DFT results

As measured, CO2 (alpha-CO2 (cubic), Pa-3) has a highest zone-centre phonon of 2344 cm⁻¹ (film, 65 K, infrared transmission spectroscopy). At the HSE06+D3 level, orthorhombic carbon dioxide (Pnma) (remark: without LO-TO splitting) shows a highest optical phonon frequency at Γ of 2479 cm⁻¹. At the PET-OMat-S (machine-learned potential) level, tetragonal La₂Ni₂SnSiP₂ (P4mm) (remark: without LO-TO splitting) shows a highest optical phonon frequency at Γ of 440 cm⁻¹. At the Stillinger-Weber (force field) level, tetragonal Zn₅S₄Te (I-4) (remark: without LO-TO splitting) shows a highest optical phonon frequency at Γ of 453 cm⁻¹. According to PBEsol, Ni5GaP (P4/mmm) (remark: without LO-TO splitting) has a highest optical phonon frequency at Γ of 408 cm⁻¹. At the PET-OMAD-S (machine-learned potential) level, monoclinic Sr₂Mg₂SiGa (P2₁/m) (remark: without LO-TO splitting) shows a highest optical phonon frequency at Γ of 261 cm⁻¹. According to SevenNet-0 (machine-learned potential), rhombohedral Cr₂ZnC (chromium zinc carbide) (R-3m) (remark: without LO-TO splitting) has a highest optical phonon frequency at Γ of 535 cm⁻¹. According to SevenNet-0 (machine-learned potential), CdZn3S3Se (R3m) (remark: without LO-TO splitting) has a highest optical phonon frequency at Γ of 274 cm⁻¹. According to MACE-MPA-0 (machine-learned potential), monoclinic Ba-Co-Au compound Ba₄CoAu (C2/m) (remark: without LO-TO splitting) has a highest optical phonon frequency at Γ of 99 cm⁻¹. According to r2SCAN+D3(BJ), C10H18Br2N4S2Sn (P-1) (remark: without LO-TO splitting) has a highest optical phonon frequency at Γ of 3443 cm⁻¹. At the PET-MAD-S 1.6 (machine-learned potential) level, HfAuAg4 (F-43m) (remark: without LO-TO splitting) shows a highest optical phonon frequency at Γ of 300 cm⁻¹. At the PET-OMat-S (machine-learned potential) level, orthorhombic Ir-Ni-Cu-Al compound Ir₂NiCuAl₆ (Amm2) (remark: without LO-TO splitting) shows a highest optical phonon frequency at Γ of 396 cm⁻¹. According to WC, cubic antiperovskite Ba₃SnO (uniaxial [001] strain of +3%, laterally clamped) (remark: without LO-TO splitting) has a highest optical phonon frequency at Γ of 185 cm⁻¹. According to rVV10, Hf3Fe4Sn (R-3m) (remark: without LO-TO splitting) has a highest optical phonon frequency at Γ of 248 cm⁻¹. At the PBEsol level, orthorhombic W₃CAs (Cmcm) (remark: without LO-TO splitting) shows a highest optical phonon frequency at Γ of 829 cm⁻¹. According to SevenNet-0 (machine-learned potential), trigonal Nb₃CoNi₂Si₃ (niobium cobalt nickel silicide) (P3m1) (remark: without LO-TO splitting) has a highest optical phonon frequency at Γ of 333 cm⁻¹. At the PBEsol level, tetragonal Cs₂GeCl₃Br (I4mm) (remark: without LO-TO splitting) shows a highest optical phonon frequency at Γ of 173 cm⁻¹. According to PET-OMAD-S (machine-learned potential), AlTa4W5 (P4/mmm) (remark: without LO-TO splitting) has a highest optical phonon frequency at Γ of 340 cm⁻¹. According to PET-OMAD-S (machine-learned potential), monoclinic Tl-In-Zn-Bi compound TlInZn₂Bi₂ (Cm) (remark: without LO-TO splitting) has a highest optical phonon frequency at Γ of 156 cm⁻¹. According to SevenNet-0 (machine-learned potential), rhombohedral InTlCl₆ (indium thallium chloride) (R-3) (remark: without LO-TO splitting) has a highest optical phonon frequency at Γ of 287 cm⁻¹. At the PET-MAD-S 1.6 (machine-learned potential) level, monoclinic Pt₅Ge (platinum germanide) (C2/m) (remark: without LO-TO splitting) shows a highest optical phonon frequency at Γ of 199 cm⁻¹. According to PBEsol, orthorhombic Sr-Au-Ga compound Sr₂AuGa (Amm2) (remark: without LO-TO splitting) has a highest optical phonon frequency at Γ of 165 cm⁻¹. According to MACE-MPA-0 (machine-learned potential), MgTiVO4 (Cm) (remark: not the ground state; without LO-TO splitting) has a highest optical phonon frequency at Γ of 584 cm⁻¹. According to rVV10, triclinic arsenic sulfoiodide (P-1) (remark: without LO-TO splitting) has a highest optical phonon frequency at Γ of 307 cm⁻¹. At the HSE06 level, tetragonal SrRh₂SiGe (I4mm) (remark: without LO-TO splitting) shows a highest optical phonon frequency at Γ of 352 cm⁻¹. At the PET-OMat-S (machine-learned potential) level, tetragonal Co-Ni compound Co₂Ni₃ (I4/mmm) (remark: without LO-TO splitting) shows a highest optical phonon frequency at Γ of 277 cm⁻¹. At the EAM (force field) level, CoAu4Ni2Cu (P4mm) (remark: without LO-TO splitting) shows a highest optical phonon frequency at Γ of 209 cm⁻¹. At the PET-OMAD-S (machine-learned potential) level, monoclinic W-Cu-Al compound W₃Cu₂Al₄ (C2/m) (remark: without LO-TO splitting) shows a highest optical phonon frequency at Γ of 417 cm⁻¹. At the rVV10 level, triclinic C₅H₁₀N₁₀S₂ (P-1) (remark: without LO-TO splitting) shows a highest optical phonon frequency at Γ of 3063 cm⁻¹. At the SevenNet-0 (machine-learned potential) level, V7Mo (P4/mmm) (remark: without LO-TO splitting) shows a highest optical phonon frequency at Γ of 200 cm⁻¹. At the PET-OMat-S (machine-learned potential) level, trigonal V₂Nb₃MoC₄ (vanadium niobium molybdenum carbide) (P3m1) (remark: without LO-TO splitting) shows a highest optical phonon frequency at Γ of 643 cm⁻¹. At the HSE06 level, tetragonal Ti-Nb-Ir compound Ti₅Nb₄Ir (P4/mmm) (remark: doubtful: it relaxed to a cell whose proportions differ from the given one's by over 8%; without LO-TO splitting) shows a highest optical phonon frequency at Γ of 318 cm⁻¹. According to BEEF-vdW, cubic Sr₃GeS (Pm-3m) (remark: without LO-TO splitting) has a highest optical phonon frequency at Γ of 281 cm⁻¹.